Simulation summary

ZnZr3C2 (P6_3/mmc, hexagonal)
functional: GGA-PBEsol
average volume per atom: 15.3 Å^3/atom

SmIr3B (Pm-3m), +1.5% biaxial strain in the (001) plane
functional: TM
density of states within about 0.2 eV of the Fermi energy: 1.705 states/eV per atom
spin polarization near E_F: 68.46 %
largest atomic spin magnetic moment: 5.086 Bohr magnetons

HfVN2 (Pmmn, orthorhombic)
functional: GGA-PBEsol
remark: not the ground state; doubtful
density of states within about 0.2 eV of the Fermi energy: 0.614 states/eV per atom

Ag3TiF7 (R3m, rhombohedral)
functional: GGA-PBEsol
remark: doubtful
hole conductivity effective mass (directional harmonic mean): 3.167 mₑ

Cu3In (Fm-3m)
functional: HSE
density of states within about 0.2 eV of the Fermi energy: 0.223 states/eV per atom
mean Fermi velocity ⟨v_F⟩: 14.97 10⁵ m/s

SnHg2Zn3S6 (C2, monoclinic)
functional: HSE
remark: doubtful: it includes the strain energy of another functional's geometry
E_form: -0.34 eV/atom

Ruddlesden-Popper Sr2SnO4 (I4/mmm)
functional: r2SCANh
theoretical band gap: 4.43 eV
experiment: Sr2SnO4 (Cmce): optical gap 4.6 eV (roughly, at an unstated temperature, by optical absorption)

ZrPtSe3Te (Cm), at 1.5 GPa
functional: HSE
theoretical band gap: 0.00 eV

In5Ga2AlN8 (P3m1, trigonal), sheared by +2.25% between the [1-100] and [11-20] axes
functional: PET-OMAD-S+D3(BJ) (machine-learned potential)
total energy per atom referenced to zero strain: 1.325 meV per atom
shear stress component: 1.373 GPa

TaMo3Ru10Co2 (I4/mmm), at 10 GPa
functional: r²SCAN
density of states within about 0.4 eV of the Fermi energy: 0.917 states/eV per atom

Au2Cu3NiGa2 (Amm2), on the lattice of Au2Cu3NiSn2
functional: MACE-MPA-0 (machine-learned potential)
K_0: 49 GPa

CH3Cl3Sn (Pnma, orthorhombic)
functional: rVV10
electron band mass: 0.67 mₑ

MgGa2SSe3 (P1, triclinic), uniaxially strained by -1% along [001]
functional: HSE
strain averaged over the two transverse directions: 0.278 %

RbZn4As3 (P4/mmm, tetragonal), +1% biaxial strain parallel to (001)
functional: MACE-MPA-0 (machine-learned potential)
lowest optical phonon frequency at Γ (imaginary shown as negative): 39.64 cm-1

orthorhombic SrMoO3, sheared by +2.25% between the [100] and [001] axes
functional: rev-vdW-DF2
theoretical band gap: 0.00 eV

Ta11Cr (Cmmm, orthorhombic), +1.6% biaxial strain parallel to (100)
functional: r²SCAN
length of lattice vector a: 4.544 Å
b: 14.10 Å
lattice constant c: 6.663 Å
mass density: 15.89 g cm⁻³
mean nearest-neighbour distance: 2.797 Å
minimum distance from Cr to its nearest neighbors: 2.765 Å